Formula, Symmetry, Case, measured, Method, Remark, Result
wurtzite ZnTe, P63mc, -, "ZnTe (P63mc): band gap 2.3 eV (nanostructure, micro-photoluminescence of single nanowires at room temperature)", DFT (PBE), -, calculated widest gap near the Fermi level 1.330 eV; calculated gap between filled and empty levels 1.330 eV
VReSi4, C2/m, "(100) surface, 15.3 Å film", -, r2SCAN meta-GGA, -, work function 4.56 eV
alpha-quartz O2Si, -, "Ge_Si, sublattice concentration 1/9", -, LAK, doubtful: it includes the strain energy of another functional's geometry, substitution energy 3.70 eV
CuTi, No. 38, -, "CuTi (P4/nmm): formation enthalpy -19.2 kJ/mol (powder, high-temperature calorimetry)", DFT (PBE), -, formation energy 0.03 eV/atom
Ga8Te3Se3S2, Pm, -, -, r²SCAN+D3(BJ), -, hole mass (harmonic mean over directions) 0.334 m_e
Ga2AlNAs2, Imm2, "(010) surface, 5.7 Å film", -, HSE06 hybrid DFT, "doubtful: the run may have ended in a false, metastable or unconverged electronic or spin state", work function 4.43 eV
C2SiW, No. 160, "neutral V_C (3-fold site), 28-atom supercell, referenced to the pure elements", -, DFT-LDA, doubtful: it includes the strain energy of another functional's geometry, formation energy 1.20 eV
Se5Te4, No. 1, -, -, r2SCAN meta-GGA, doubtful: it includes the strain energy of another functional's geometry, energy of mixing from Te and Se in the P3121 structure -15.58 meV/atom
SSeSn, No. 12, "nanosheet, N = 3 layers", -, HSE06@PBE, -, ionization energy 6.64 eV
Se2W, -, "Nb_W in a sheet, dopant: Nb, 14.3%", -, DFT (PBEsol), doubtful, net spin moment of the cell 0.454 μB; largest spin moment on one atom 0.100 μB
LuPdIn, P-62m, "Sn substituting for In, 16.7% Sn", -, r2SCAN meta-GGA, -, lattice constant a 7.677 Å; lattice constant c 3.661 Å; mean distance from the doped site to its 4 nearest neighbours 2.770 Å; change in volume per atom -0.252 %
AuBiNi2, No. 225, -, -, DFT (PBE), -, volume 16.6 Å³/atom
wurtzite SeZn, -, "(11-20) facet, film 8.1 angstroms in thickness", "bulk SeZn (wurtzite, P63mc): band gap 2.8 eV (300 K, direct)", GLLB-SC, -, calculated band gap 3.54 eV
α-Ti, No. 194, "neutral O_i, calculated in a cell of 36 atoms", -, DFT (PBE), -, largest shift of a host atom 0.041 Å
TiCrN2, P4/mmm, "(110) surface, 8.3 Å film", -, DFT (PBEsol), -, mean distance to the nearest neighbour 2.015 Å; distance between the film's outermost nuclei 6.322 Å; shortest distance between two atoms 1.941 Å
MoGeSi, I4mm, "(110) surface, 4.6 Å film", -, DFT (PBEsol), -, work function 4.31 eV
B1 BaTe, -, "(110) facet, film 4.9 angstroms in thickness", "BaTe (cubic, Fm-3m): ionisation energy 4.8 eV (298 K, photoelectric threshold)", HSE06 hybrid DFT, -, ionization energy 4.90 eV
Fe2Ni, No. 164, "(0001) facet, film 9.8 angstroms in thickness", -, DFT (PBE), -, net magnetic moment 2.06 μB/atom
2H-MoSSe, P63mc, "I substituting for S, under +1.5% of biaxial strain in the (0001) plane, 1 in 8", -, PBE+D3(BJ), -, lattice constant a 3.260 Å; lattice constant c 12.59 Å; mean distance from the doped site to its 3 nearest neighbours 2.761 Å; change in volume per atom 2.338 %
Heusler Co2GaMn, -, "(110) facet, film 8.0 angstroms in thickness", -, DFT (PBEsol), -, mean distance to the nearest neighbour 2.395 Å; distance between the film's outermost nuclei 6.282 Å; shortest distance between two atoms 2.343 Å
BaPbTi2O6, I4mm, -, -, SevenNet-0+D3(BJ) (machine-learned potential), -, energy of mixing from PbTiO3 and BaTiO3 in the P4mm structure 0.629 meV/atom
RuNiGe2, P21, -, -, DFT (PBE), doubtful: it includes the strain energy of another functional's geometry, formation energy -0.19 eV/atom
Mo2NbW2, No. 69, "(010) facet, film 9.0 angstroms in thickness", -, DFT (PBE), -, work function 4.53 eV
Ge2N2O, No. 36, "(010) facet, film 8.8 angstroms in thickness", -, HSE06@PBE, -, electron affinity 4.56 eV